Computed values

Compound	Symmetry	Case	Method	Remark	Volume per atom [Å3/atom]	measured
Al2Ni3Co	No. 10	-	HSE	doubtful	11.7	-
MoVW2	F-43m	-	r²SCAN	-	15.2	-
Na2KPO3S	No. 8	-0.5% isotropic strain within the (001) plane	MACE-MPA-0 (machine-learned potential)	-	17.1	-
AlHfZr6	No. 187	-	MACE-MPA-0 (machine-learned potential)	-	22.1	-
GaTi4SiN2	No. 187	-	GGA-PBEsol	-	12.4	-
VTi3Zr2O2	No. 44	-	HSE12s	-	14.1	-
NiAs-type titanium(II) sulfide	-	[1-100] axis strained uniaxially by -1.2%	HSE	-	14.4	unstrained TiS (P63/mmc): volume 15.18 Å³/atom (diffraction)
ScLa3S	No. 221	-	HSE	-	34.5	-
FeMn3Co4	No. 229	-	r2SCAN+rVV10	-	11.4	-
B2AsP	No. 26	-	GGA-PBEsol	-	12.5	-
AgAuCuVTe4	P222	-	r²SCAN	-	29.5	-
ZnCuAs	No. 186	-	HSE12s	-	18.2	-
MgCs2I2Cl2	No. 139	[100] axis strained uniaxially by -1.5%	r²SCAN	-	37.3	-
K3CsH4	No. 139	-	r²SCAN	-	25.5	-
lithium aluminum disulfide	No. 194	-	r2SCAN+D4	-	19.3	-
Au5W	No. 65	-	r²SCAN	-	17.2	-
GaIn3P4	No. 156	-	r²SCAN	-	24.4	-
SiGe	No. 187	at 1.5 GPa	M06-SX	-	20.6	-
CuPt2Ta	No. 47	-	EAM (force field)	-	14.6	-
BaLuIn2	P4/mmm	-	GGA-PBEsol	-	29.5	-
Mg2CdS2Se	No. 160	at 8 GPa	r²SCAN	-	22.0	-
PdMnTiZr	No. 99	-	BEEF-vdW	-	16.1	-
SnGa2S	No. 122	-	PET-MAD-S 1.6 (machine-learned potential)	-	25.2	-
Ti2CP	No. 194	-	LAK	-	12.9	-